Calculations on tellurobismuthite (Bi₂Te₃) with HSE06 yield a calculated E_g (direct) of 1.06 eV. In experiments on it, the smallest direct gap is 0.18 eV.
Calculations on orthorhombic (CH₃NH₃)₂ZnBr₄ (Cmce, #64) with HSE06+D3 yield a calculated E_g (direct) of 3.97 eV, a density of 2.70 g/cc and a signed distance to the hull of all other phases (positive above) of 59 meV per atom.
With HSE06, we obtain for rhombohedral ScGa(BO₃)₂ (R3̄, #148) a calculated E_g (direct) of 6.67 eV.
With HSE06, we obtain for monoclinic YSbSe₃ (P2₁/m, #11) a calculated E_g (direct) of 1.76 eV.
With HSE06, we obtain for defect chalcopyrite CdGa₂S₄ (I4̄, #82) a calculated E_g (direct) of 3.30 eV and a calculated E_g^SOC of 3.28 eV. Experiment gives CdGa2S4 (I-4) a smallest direct gap of 3.25 eV (thiogallate, 300 K, forbidden transition, optical) and a band gap of 3.44 eV (single crystal, photoelectric measurements).
With HSE06, we obtain for hexagonal scandium indium oxide ScInO₃ (P6₃cm, #185) a calculated E_g (direct) of 3.66 eV.
With HSE06, we obtain for monoclinic CsAs₃O₈ (C2/c, #15) a calculated E_g (direct) of 4.65 eV, a density of 4.55 g/cc and a signed distance to the hull of all other phases (positive above) of -47 meV per atom.
Calculations on monoclinic Cu₂In₂Se₃S (C2, #5) with HSE06 yield a calculated E_g (direct) of 0.95 eV, a density of 5.41 g/cc and a signed distance to the hull of all other phases (positive above) of 3 meV per atom. In the lab, CuInSe1.5S0.5 (alloy, I-42d) shows a band gap of 1.1 eV (film, 295 K, optical transmission).
With HSE06, we obtain for Sr3Al2O6 (Cm) a calculated E_g (direct) of 5.12 eV. In the lab, Sr3Al2O6 (Pa-3) shows a band gap of 6.3 eV.
Calculations on TlGdMo2O8 (Pbcn) with r2SCAN+U yield a calculated E_g (direct) of 3.70 eV.
With HSE06, we obtain for β-NaGaO₂ a calculated E_g (direct) of 4.69 eV.
Calculations on Ba2SeO5 (Pnma) with HSE06+D3 yield a calculated E_g (direct) of 4.84 eV, a calculated E_g^SOC of 4.84 eV, a density of 5.99 g/cc and a signed distance to the hull of all other phases (positive above) of 35 meV per atom.
With HSE06, we obtain for orthorhombic Li₂TiTeO₆ (Pnn2, #34) a calculated E_g (direct) of 4.33 eV, a calculated E_g^SOC of 4.34 eV, a density of 4.55 g/cc and a signed distance to the hull of all other phases (positive above) of -8 meV per atom. Measurements on Li2TiTeO6 (Pnn2) find a band gap of 3.67 eV.
Calculations on monoclinic Zn₂Si₂SbP₃ (C2, #5) with HSE06 yield a calculated E_g (direct) of 1.55 eV.
With HSE06, we obtain for trigonal BaCa₂MgSi₂O₈ (P3̄, #147) a calculated E_g (direct) of 7.06 eV.
Calculations on Ag2CO3 (P21/m) with HSE06 yield a calculated E_g (direct) of 2.81 eV, a density of 5.57 g/cc and a signed distance to the hull of all other phases (positive above) of -62 meV per atom. In experiments on Ag2CO3 (P21/m), the density is 6.077 g/cm³ (monoclinic, 293 K).
With HSE06, we obtain for tetragonal copper zinc aluminum telluride CuZn₂AlTe₄ (I4̄, #82) a calculated E_g (direct) of 2.05 eV and a calculated E_g^SOC of 1.80 eV.
With HSE06, we obtain for monoclinic cesium aluminum oxide Cs₃AlO₃ (P2₁/c, #14) a calculated E_g (direct) of 3.97 eV.
With HSE06, we obtain for Bi2GeO5 (Cmc21) a calculated E_g (direct) of 3.92 eV and a calculated E_g^SOC of 3.46 eV. Experiment gives Bi2GeO5 (orthorhombic, Cmc21) an optical gap of 3.35 eV (powder, nanostructure, from absorption edge near 370 nm, nanosheet microflowers, UV-vis diffuse reflectance).
With HSE06, we obtain for RaCa2Y6O12 (P-6) a calculated E_g (direct) of 4.67 eV.
Calculations on monoclinic tin selenide SnSe₂ (P2₁/c, #14) with HSE06 yield a calculated E_g (direct) of 2.32 eV. Experimentally, SnSe2 (P-3m1) has a smallest direct gap of 1.62 eV (optical measurement).
With HSE06, we obtain for Mg3CdSe4 (P-43m) a calculated E_g (direct) of 2.99 eV.
Calculations on chalcopyrite AgInS2 (I-42d) with HSEsol yield a calculated E_g (direct) of 1.40 eV, a calculated E_g^SOC of 1.40 eV, a density of 4.99 g/cc and a signed distance to the hull of all other phases (positive above) of -49 meV per atom. Measurements on AgInS2 (I-42d) find a band gap of 1.9 eV (chalcopyrite, 298 K, low-temperature form), a band gap of 1.9 eV (chalcopyrite, direct, at unspecified low temperature, electroreflectance) and a density of 5 g/cm³ (chalcopyrite, low-temperature form).
Calculations on monoclinic Rb₂MoO₄ with HSE06 yield a calculated E_g (direct) of 6.10 eV.
Calculations on orthorhombic magnesium cadmium telluride Mg₂CdTe₃ (Cmc2₁, #36) with HSE06 yield a calculated E_g (direct) of 2.71 eV.
With r2SCANh, we obtain for orthorhombic Mg₄TeSe₂S (Pmn2₁, #31) a calculated E_g (direct) of 3.89 eV, a calculated E_g^SOC of 3.73 eV, a density of 3.20 g/cc and a signed distance to the hull of all other phases (positive above) of 19 meV per atom.
With HSE06, we obtain for Sr6YGa(BO3)6 (R-3) a calculated E_g (direct) of 6.53 eV, a density of 4.37 g/cc and a signed distance to the hull of all other phases (positive above) of -1 meV per atom.
Calculations on tetragonal cadmium zinc telluride CdZn₄Te₅ (I4̄m2, #119) with HSE06 yield a calculated E_g (direct) of 2.08 eV.
With r2SCAN0, we obtain for Bi2Al4O9 (Pbam) a calculated E_g (direct) of 5.22 eV, a density of 6.33 g/cc and a signed distance to the hull of all other phases (positive above) of -30 meV per atom. When it is measured, the density is 6.12 g/cm³.
Calculations on tetragonal Al₂CTe (I4̄2d, #122) with HSE06 yield a calculated E_g (direct) of 1.40 eV and a calculated E_g^SOC of 1.26 eV.
With r2SCANh, we obtain for triclinic HgTeO₃ (P1̄, #2) a calculated E_g (direct) of 3.68 eV, a density of 7.90 g/cc and a signed distance to the hull of all other phases (positive above) of 15 meV per atom. When HgTeO3 (phase not stated) is measured, the density is 7.66 g/cm³.
Calculations on hexagonal lithium beryllium antimonide LiBeSb (P6₃mc, #186) with HSE06 yield a calculated E_g (direct) of 1.72 eV, a density of 4.57 g/cc and a signed distance to the hull of all other phases (positive above) of 18 meV per atom.